ordered HgS0.5Se0.5 (P3m1), uniaxial strain ε = +1% along [0001]
functional: DFT-LDA
mean atomic volume: 26.6 Å^3/atom

GeN4Si2 (Cc), -1% (001) biaxial strain
functional: GFN1-xTB (tight binding)
mean atomic volume: 10.7 Å^3/atom

IMgScSe2 (I-4m2), under an applied pressure of 4.5 GPa
functional: r2SCAN meta-GGA
mean atomic volume: 27.1 Å^3/atom

Ta (Im-3m)
functional: vdW-DF-cx
mean atomic volume: 17.8 Å^3/atom
expt.: volume = 18.06 Å³/atom (diffraction)

tetragonal perovskite lead titanium oxide, uniaxial strain ε = +1.6% along [001]
functional: r2SCAN meta-GGA
remark: doubtful: it relaxed to a cell whose proportions differ from the given one's by over 8%
mean atomic volume: 13.2 Å^3/atom
expt.: unstrained PbTiO3 (P4mm): volume = 12.66 Å³/atom (90 K, diffraction)

Mn2PdRu (P4/mmm)
functional: DFT (PBEsol)
mean atomic volume: 13.4 Å^3/atom

Pb2HfZrO6 (P4/mmm)
functional: MACE-MPA-0 (machine-learned potential)
mean atomic volume: 14.6 Å^3/atom

TaC (tantalum monocarbide) (P3m1)
functional: DFT (PBEsol)
mean atomic volume: 13.7 Å^3/atom
expt.: TaC (Fm-3m): volume = 11.04 Å³/atom (diffraction)